Within RPBE, cubic GaV4S8 is found to have a K0 of 65 GPa. Measurements on it find a bulk modulus of 116.3 GPa (single crystal, 295 K, single-crystal synchrotron X-ray diffraction in a diamond anvil cell).